DFT results

AM05 gives rock-salt CdSe a near-Fermi-level density of states (DOS, window half-width ≈ 0.2 eV) of 0.339 states/eV per atom and an average Fermi velocity of 3.902 10⁵ m/s. r2SCAN+rVV10 predicts that Ba2N (R-3m, #166) (at 0.5 GPa) has a near-Fermi-level density of states (DOS, window half-width ≈ 0.2 eV) of 0.552 states/eV per atom and an average Fermi velocity of 3.021 10⁵ m/s. GGA-PBEsol predicts that TaNb2CN2 (P3m1, #156) has a near-Fermi-level density of states (DOS, window half-width ≈ 0.2 eV) of 0.397 states/eV per atom, a polycrystalline shear modulus in the Voigt-Reuss-Hill approximation of 208.1 GPa, a Young's modulus E in the Hill approximation of 514.9 GPa, a C11 of 587.2 GPa, a C12 of 207.2 GPa and a C13 of 134.6 GPa. vdW-DF-cx gives TiCu (P4/mmm, #123) (on the lattice of MoCu) a near-Fermi-level density of states (DOS, window half-width ≈ 0.2 eV) of 0.909 states/eV per atom, an average Fermi velocity of 4.322 10⁵ m/s and a largest single-site spin moment (m_max) of 0.000 μ_B. r2SCAN meta-GGA predicts that Ti2InN MAX phase has a near-Fermi-level density of states (DOS, window half-width ≈ 0.2 eV) of 0.537 states/eV per atom. r2SCAN meta-GGA gives sudburyite (PdSb) a near-Fermi-level density of states (DOS, window half-width ≈ 0.2 eV) of 0.437 states/eV per atom and an average Fermi velocity of 8.028 10⁵ m/s. GGA-PBE predicts that cubic ReO3 (+2.4% biaxial strain in the (001) plane) (remark: doubtful) has a near-Fermi-level density of states (DOS, window half-width ≈ 0.2 eV) of 0.231 states/eV per atom. WC gives ScCu (Pm-3m, #221) (on the lattice of ScAu) a near-Fermi-level density of states (DOS, window half-width ≈ 0.2 eV) of 0.768 states/eV per atom and an average Fermi velocity of 4.442 10⁵ m/s. GGA-PBE gives Ta2Si (I4/mcm, #140) (+3% biaxial strain in the (110) plane, other dimensions held) a near-Fermi-level density of states (DOS, window half-width ≈ 0.2 eV) of 0.595 states/eV per atom, an E(ε) − E(0) of 42.00 meV atom⁻¹ and a ⟨σ∥⟩ (tension positive) of 12.92 GPa. GGA-PBEsol predicts that TaP (P-6m2, #187) (on the lattice of MoP) has a near-Fermi-level density of states (DOS, window half-width ≈ 0.2 eV) of 0.153 states/eV per atom, an average Fermi velocity of 4.625 10⁵ m/s, a polarization-averaged intraband plasma energy of 2.519 eV, a ħω_p,ab of 2.278 eV, an intraband plasma energy for polarisation parallel to the c axis of 2.942 eV and an orientationally averaged ρλ figure of merit of 39.37 10⁻¹⁶ Ω m². GGA-PBEsol gives Sc3AgN (Pm-3m, #221) (on the lattice of Sc3InN) a near-Fermi-level density of states (DOS, window half-width ≈ 0.2 eV) of 1.469 states/eV per atom, a polarization-averaged intraband plasma energy of 2.146 eV and an orientationally averaged ρλ figure of merit of 11.74 10⁻¹⁶ Ω m². GGA-PBEsol gives VTaCN (P-6m2, #187) a near-Fermi-level density of states (DOS, window half-width ≈ 0.2 eV) of 0.518 states/eV per atom, an average Fermi velocity of 4.610 10⁵ m/s, a polycrystalline shear modulus in the Voigt-Reuss-Hill approximation of 104.3 GPa, a Young's modulus E in the Hill approximation of 278.0 GPa, a C11 of 395.8 GPa and a C12 of 294.1 GPa. DFT-LDA predicts that B2 ScRu (Pm-3m, #221) (-1% biaxial strain in the (001) plane) has a near-Fermi-level density of states (DOS, window half-width ≈ 0.2 eV) of 0.846 states/eV per atom, an average Fermi velocity of 5.534 10⁵ m/s, a polarization-averaged intraband plasma energy of 7.758 eV, a ħω_p,ab of 7.780 eV, an intraband plasma energy for polarisation parallel to the c axis of 7.714 eV and an orientationally averaged ρλ figure of merit of 6.110 10⁻¹⁶ Ω m². GGA-PBEsol gives TaRuNiAl (P4mm) a near-Fermi-level density of states (DOS, window half-width ≈ 0.2 eV) of 0.822 states/eV per atom, an average Fermi velocity of 3.490 10⁵ m/s, a polycrystalline shear modulus in the Voigt-Reuss-Hill approximation of 66.54 GPa, a Young's modulus E in the Hill approximation of 180.6 GPa, a C11 of 279.8 GPa and a C12 of 149.4 GPa. GGA-PBE gives V3S2 (R32, #155) a near-Fermi-level density of states (DOS, window half-width ≈ 0.2 eV) of 1.156 states/eV per atom. GGA-PBEsol predicts that Ta3Ni (Pm-3m, #221) has a near-Fermi-level density of states (DOS, window half-width ≈ 0.2 eV) of 1.184 states/eV per atom and an average Fermi velocity of 3.559 10⁵ m/s. SCAN predicts that B2 RuHf (Pm-3m, #221) has a near-Fermi-level density of states (DOS, window half-width ≈ 0.2 eV) of 0.187 states/eV per atom and an average Fermi velocity of 7.961 10⁵ m/s. r2SCAN meta-GGA predicts that AlB2-type ZrB2 (P6/mmm) (-0.5% biaxial strain in the (10-10) plane) has a near-Fermi-level density of states (DOS, window half-width ≈ 0.2 eV) of 0.099 states/eV per atom, an E(ε) − E(0) of 0.976 meV atom⁻¹ and a ⟨σ∥⟩ (tension positive) of -3.076 GPa. DFT-LDA gives half-Heusler MgNiSb (F-43m) a near-Fermi-level density of states (DOS, window half-width ≈ 0.2 eV) of 0.452 states/eV per atom, an average Fermi velocity of 7.114 10⁵ m/s, a polycrystalline shear modulus in the Voigt-Reuss-Hill approximation of 52.23 GPa, a Young's modulus E in the Hill approximation of 133.6 GPa, a C11 of 172.2 GPa and a C12 of 64.70 GPa. GGA-PBEsol gives half-Heusler MgPdSb (F-43m) a near-Fermi-level density of states (DOS, window half-width ≈ 0.2 eV) of 0.408 states/eV per atom, an average Fermi velocity of 8.223 10⁵ m/s, a polycrystalline shear modulus in the Voigt-Reuss-Hill approximation of 32.93 GPa, a Young's modulus E in the Hill approximation of 88.20 GPa, a C11 of 129.8 GPa and a C12 of 72.17 GPa. r2SCAN meta-GGA gives Pt2CuAg (P4/mmm, #123) a near-Fermi-level density of states (DOS, window half-width ≈ 0.2 eV) of 0.692 states/eV per atom and an average Fermi velocity of 4.719 10⁵ m/s. r2SCAN meta-GGA gives TaSi2 (P6222, #180) (on the lattice of CrSi2) a near-Fermi-level density of states (DOS, window half-width ≈ 0.2 eV) of 0.344 states/eV per atom. rSCAN predicts that Al has a near-Fermi-level density of states (DOS, window half-width ≈ 0.2 eV) of 0.358 states/eV per atom and an average Fermi velocity of 15.38 10⁵ m/s. GGA-PBEsol predicts that L12 ZrIr3 (Pm-3m, #221) has a near-Fermi-level density of states (DOS, window half-width ≈ 0.2 eV) of 0.671 states/eV per atom, an average Fermi velocity of 5.247 10⁵ m/s, a polarization-averaged intraband plasma energy of 6.252 eV and an orientationally averaged ρλ figure of merit of 7.705 10⁻¹⁶ Ω m². As measured, Ir (Fm-3m) has a product of resistivity and mean free path of 3.8 10⁻¹⁶ Ω m² (film, 295 K, by Fuchs' model, Fuchs-Sondheimer fit of resistivity against thickness). GGA-PBE gives Ir a near-Fermi-level density of states (DOS, window half-width ≈ 0.2 eV) of 0.958 states/eV per atom, an average Fermi velocity of 7.651 10⁵ m/s, a polarization-averaged intraband plasma energy of 10.50 eV and an orientationally averaged ρλ figure of merit of 3.712 10⁻¹⁶ Ω m². r2SCAN+rVV10 gives Heusler AuAgZn2 a near-Fermi-level density of states (DOS, window half-width ≈ 0.2 eV) of 0.225 states/eV per atom and an average Fermi velocity of 14.92 10⁵ m/s. GGA-PBEsol predicts that RuAgCu2 (P3m1) has a near-Fermi-level density of states (DOS, window half-width ≈ 0.2 eV) of 0.818 states/eV per atom, an average Fermi velocity of 4.202 10⁵ m/s, a polycrystalline shear modulus in the Voigt-Reuss-Hill approximation of 58.79 GPa, a Young's modulus E in the Hill approximation of 159.4 GPa, a C11 of 293.8 GPa and a C12 of 182.0 GPa. DFT-LDA predicts that AuCu3-type ScGa3 has a near-Fermi-level density of states (DOS, window half-width ≈ 0.2 eV) of 0.424 states/eV per atom. TPSS predicts that cubic ZrB has a near-Fermi-level density of states (DOS, window half-width ≈ 0.2 eV) of 0.584 states/eV per atom and an average Fermi velocity of 6.438 10⁵ m/s. GGA-PBE predicts that rock-salt LaS (Fm-3m) (-2.4% biaxial strain in the (001) plane) has a near-Fermi-level density of states (DOS, window half-width ≈ 0.2 eV) of 0.554 states/eV per atom, an average Fermi velocity of 7.033 10⁵ m/s, a polarization-averaged intraband plasma energy of 5.864 eV, a ħω_p,ab of 5.957 eV, an intraband plasma energy for polarisation parallel to the c axis of 5.673 eV and an orientationally averaged ρλ figure of merit of 11.07 10⁻¹⁶ Ω m². DFT-LDA predicts that YTiGe (P4/nmm, #129) (remark: doubtful: the average over energy may be far from the value at the Fermi level itself, and can even change the other way) has a near-Fermi-level density of states (DOS, window half-width ≈ 0.2 eV) of 1.076 states/eV per atom. LDA (VWN) gives TiTa2Al (P4/mmm, #123) (on the lattice of TiW2Al) a near-Fermi-level density of states (DOS, window half-width ≈ 0.2 eV) of 0.942 states/eV per atom and an average Fermi velocity of 3.086 10⁵ m/s.